1. Fe4Co2PtNi [P4/mmm], Ga(Pt) defect, sublattice concentration 1/4: PBEsol lattice parameter a 5.097 angstrom, unit-cell edge length c 3.507 angstrom, average bond length at the dopant site (12 nearest neighbors) 2.528 angstrom, lattice volume change on a per-atom basis -1.031 %
2. beta-copper(I) iodide [P-3m1]: r²SCAN+D3(BJ) lattice parameter a 4.097 angstrom, unit-cell edge length c 7.199 angstrom [lab value: CuI (P-3m1): a = 4.15 Å (nanostructure, high-resolution TEM and selected-area electron diffraction)]
3. YB4 (yttrium tetraboride) [P4/mbm], Ca(Y) defect, sublattice concentration 1/8: r2SCAN lattice parameter a 7.107 angstrom, unit-cell edge length c 4.024 angstrom, average bond length at the dopant site (18 nearest neighbors) 2.825 angstrom, lattice volume change on a per-atom basis 0.274 %
4. BaAu2GaGe [Cmme], Sn(Ga) defect, sublattice concentration 1/6: r2SCAN lattice parameter a 6.568 angstrom, cell length b 6.536 angstrom, unit-cell edge length c 10.70 angstrom, average bond length at the dopant site (4 nearest neighbors) 2.768 angstrom, lattice volume change on a per-atom basis 1.233 %
5. Sr3Pd4Sn7 [P-1], Au(Pd) defect (5-fold site), sublattice concentration 1/8: r2SCAN lattice parameter a 4.612 angstrom, cell length b 8.968 angstrom, unit-cell edge length c 9.174 angstrom, average bond length at the dopant site (5 nearest neighbors) 2.835 angstrom, lattice volume change on a per-atom basis 0.753 %
6. Zr2PdAu3 [P4mm], Cd substituting for Pd, 1 in 4: r2SCAN lattice parameter a 3.569 angstrom, unit-cell edge length c 8.742 angstrom, average bond length at the dopant site (10 nearest neighbors) 2.934 angstrom, lattice volume change on a per-atom basis 1.296 %
7. ZnIn5As5Sb [Fmm2], dopant pair: middle: r2SCAN lattice parameter a 8.678 angstrom, cell length b 8.552 angstrom, unit-cell edge length c 36.69 angstrom, minimum distance between the two zinc atoms 5.781 angstrom
8. BaCaCoN2 [C2/m]: PBEsol lattice parameter a 11.97 angstrom, cell length b 4.903 angstrom, unit-cell edge length c 8.163 angstrom, lattice angle β of the conventional cell 130.3 degrees
9. PuNi2Si2 [I4/mmm], La(Pu) defect, sublattice concentration 1/8: PBEsol lattice parameter a 3.904 angstrom, unit-cell edge length c 9.654 angstrom, average bond length at the dopant site (16 nearest neighbors) 3.086 angstrom, lattice volume change on a per-atom basis 1.223 %
10. GaAlP2 [C2], Ni substituting for Al (site 2 of 4), 1 in 8: r2SCAN lattice parameter a 7.729 angstrom, cell length b 21.56 angstrom, unit-cell edge length c 5.464 angstrom, average bond length at the dopant site (4 nearest neighbors) 2.219 angstrom, lattice volume change on a per-atom basis -1.472 %
11. Ta4FeZn [P4/mcc]: r2SCAN lattice parameter a 6.192 angstrom, unit-cell edge length c 5.055 angstrom, ρ 14.48 g/cm³, avg. NN distance rNN 2.546 angstrom, shortest interatomic contact 2.527 angstrom
12. PtAg2Cu3 [R3m]: r2SCAN lattice parameter a 2.738 angstrom, unit-cell edge length c 39.35 angstrom, ρ 11.72 g/cm³, avg. NN distance rNN 2.624 angstrom, shortest interatomic contact 2.489 angstrom
13. MgAl2O4 [I41/amd], W substituting for Mg, 1 in 4: r2SCAN lattice parameter a 5.728 angstrom, unit-cell edge length c 8.297 angstrom, average bond length at the dopant site (4 nearest neighbors) 2.082 angstrom, lattice volume change on a per-atom basis 3.281 %
14. Sr2Ir4ZnSn3 [P-4m2]: r2SCAN lattice parameter a 4.429 angstrom, unit-cell edge length c 10.91 angstrom
15. Cu3AsSe4 [Pmn2_1]: r2SCAN lattice parameter a 7.813 angstrom, cell length b 6.764 angstrom, unit-cell edge length c 6.462 angstrom, ρ 5.654 g/cm³, avg. NN distance rNN 2.387 angstrom, shortest interatomic contact 2.373 angstrom [lab value: Cu3AsSe4 (I-42m): density = 5.61 g/cm³]
16. Y2FeIrGa4 [Amm2]: r2SCAN (remark: not the ground state) lattice parameter a 6.647 angstrom, cell length b 4.230 angstrom, unit-cell edge length c 10.27 angstrom, ρ 8.107 g/cm³, avg. NN distance rNN 2.659 angstrom, shortest interatomic contact 2.550 angstrom
17. Cs3RbS2 [P-4m2], O(S) defect, sublattice concentration 1/16: HSE06 lattice parameter a 5.682 angstrom, unit-cell edge length c 8.037 angstrom, average bond length at the dopant site (8 nearest neighbors) 3.312 angstrom, lattice volume change on a per-atom basis -1.577 %
18. Be2Si2P3As [C2], Ge(Si) defect, sublattice concentration 1/16: HSE06 lattice parameter a 11.51 angstrom, cell length b 5.165 angstrom, unit-cell edge length c 5.165 angstrom, average bond length at the dopant site (4 nearest neighbors) 2.341 angstrom, lattice volume change on a per-atom basis 0.356 %
19. Mg2PdGa8 [P4/mmm]: r2SCAN lattice parameter a 4.185 angstrom, unit-cell edge length c 11.09 angstrom
20. SrRh2P2 [I4/mmm], As(P) defect, sublattice concentration 1/10: r2SCAN lattice parameter a 3.938 angstrom, unit-cell edge length c 11.98 angstrom, average bond length at the dopant site (4 nearest neighbors) 2.495 angstrom, lattice volume change on a per-atom basis 0.762 %
21. CaYSn2 [P4/mmm], La(Y) defect, 10% La substitution: r2SCAN lattice parameter a 3.517 angstrom, unit-cell edge length c 8.868 angstrom, average bond length at the dopant site (12 nearest neighbors) 3.444 angstrom, lattice volume change on a per-atom basis 0.555 %
22. HfSnSi2O8 [Cmmm]: PBEsol lattice parameter a 6.337 angstrom, cell length b 6.471 angstrom, unit-cell edge length c 5.878 angstrom
23. Sc3IrGa2Al3, (10-10) film, thickness: approx. 12 Å, indexing: ordered cell: PBEsol lattice parameter a 4.090 angstrom, cell length b 6.625 angstrom, avg. NN distance rNN 2.628 angstrom, thickness excluding van der Waals radii 10.24 angstrom
24. Cs2RhF4Cl2 [I4/mmm]: r2SCAN lattice parameter a 7.018 angstrom, unit-cell edge length c 8.476 angstrom